Calculations on hcp In (P63/mmc) with r2SCAN+rVV10 yield a mean atomic volume of 25.9 Å³ per atom. As measured, In (I4/mmm) has a volume of 26.02 Å³/atom (diffraction).